formula & symmetry & system & method & remark & result & lab value \\
\hline
hexagonal LaCl3 & P63/m & +1.2% biaxial strain in the (0001) plane & revPBE+D3(BJ) & - & strain energy 0.965 meV/atom; mean biaxial stress (tension positive) 0.487 GPa & - \\
sodium bismuthate(V) (NaBiO$_3$) & R3c, no. 161 & - & DFT (PBEsol) & - & calculated lowest direct band-gap energy E$_{dir}$ 0.559 eV & - \\
ZrIrP$_2$ & P4/nmm, no. 129 & - & DFT (r2SCAN) & - & compression modulus 168 GPa & - \\
AlGaPAs & R3m, no. 160 & biaxially strained by +1% in the (11$\bar{2}$0) plane & GFN1-xTB (tight binding) & - & strain energy 1.760 meV/atom; mean biaxial stress (tension positive) 1.235 GPa & - \\
GaS & R-3m & -2.4% biaxial strain in the (0001) plane & PBE+D3(BJ) & - & frequency of the lowest Γ-point optical mode (negative values denote imaginary frequencies) 70.15 cm⁻¹ & - \\
Cd$_5$LiO$_3$F$_5$ & R3m, no. 160 & - & HSE06@PBE & - & calculated lowest direct band-gap energy E$_{dir}$ 2.299 eV & - \\
Cd$_2$Ba$_3$As$_4$ & C2/m, no. 12 & -2.4% axial strain in the [010] direction & PET-MAD-S 1.6+D3(BJ) (machine-learned potential) & - & atomic volume 29 Å^3/atom & unstrained Cd2Ba3As4 (C2/m): volume = 29.56 Å³/atom (296 K, diffraction) \\
Co$_3$Mn & P4/mmm, no. 123 & biaxially strained by -1% in the (001) plane & DFT (PBE) & - & atomic volume 12 Å^3/atom & - \\
Ni$_2$PdCo$_2$Fe$_5$ & P4/mmm, no. 123 & - & vdW-DF-C09 & - & density of states within about 0.2 eV of the Fermi energy 1.147 states/eV per atom; electron spin polarization in an energy window around E$_F$ -74.26 %; maximum atom-resolved spin moment 2.911 μB & - \\
zinc metastannate (ZnSnO$_3$) & C2/m, no. 12 & - & PBE+D3(BJ) & - & electron effective mass 0.24 m_0 & - \\
4Hc-TaSe2 & P63mc & - & PW91 & doubtful & density of states within about 0.4 eV of the Fermi energy 0.656 states/eV per atom & - \\
ZnCu$_2$Ni & P4/mmm, no. 123 & +1.5% axial strain in the [001] direction & PET-OMAD-S (machine-learned potential) & without LO-TO splitting & top zone-centre optical mode 259 cm⁻¹ & - \\